Q: What does DFT-PBE give for Mn3Ir [P63/mmc] (-2.25% uniaxial strain along [1-100], other dimensions held)?
A: The density of states within about 0.2 eV of the Fermi level is 1.093 states/eV per atom, the energy relative to the unstrained cell is 9.660 meV/atom and the uniaxial stress, positive in tension is -12.12 GPa.

Q: What does DFT-PBE give for Y3Ni6Si2 [No. 229] (+1.2% uniaxial strain along [111]) (remark: doubtful: the average over energy may be far from the value at the Fermi level itself, and can even change the other way)?
A: The density of states within about 0.4 eV of the Fermi level is 0.768 states/eV per atom.

Q: What does DFT-PBEsol give for ScMn2AlAs [No. 107] (on the lattice of GdMn2AlAs)?
A: The net magnetic moment is 0.8 μB/atom.

Task: estimate the DFT-PBE result for Cs2ZrF4I2 [No. 123].
Answer: lowest optical phonon at the zone centre (negative if imaginary) -97.75 cm⁻¹

Task: estimate the DFT-r2SCAN result for LaBiAl2O6 [No. 155] (+2% biaxial strain in the (0001) plane, other dimensions held).
Answer: energy relative to the unstrained cell 13.06 meV/atom and mean in-plane stress, positive in tension 9.246 GPa

Measurements on unstrained KNbO3 (orthorhombic perovskite, Amm2) find a highest zone-centre phonon of 600 cm⁻¹ (ceramic, 300 K, Raman).
Task: estimate the DFT (LDA) result for KNbO3 [No. 99] (+1.5% biaxial strain in the (001) plane) (remark: without LO-TO splitting).
Answer: highest zone-center phonon frequency 535 cm-1

Q: What does PET-OMat-S (machine-learned potential) give for TiBiRu2O6 [R3]?
A: The elastic constant C11 is 213.7 GPa, the elastic constant C12 is 173.3 GPa, the elastic constant C13 is 173.4 GPa, the elastic constant C33 is 226.0 GPa and the elastic constant C44 is 49.77 GPa.

As measured, AlSb (F-43m) has a Poisson's ratio of 0.268 (isotropic average of measured elastic constants), a Knoop hardness of 413 kgf/mm² (zincblende, 300 K), a longitudinal speed of sound of 4.85 km/s (298 K), a transverse speed of sound of 2.84 km/s and a Debye temperature of 292 K.
Task: estimate the optB86b-vdW result for AlSb [No. 216].
Answer: Poisson's ratio (Hill average) 0.268, Vickers hardness (empirical estimate) 4.286 GPa, longitudinal speed of sound in a polycrystal 4.651 km/s, transverse speed of sound in a polycrystal 2.617 km/s and elastic Debye temperature 279.6 K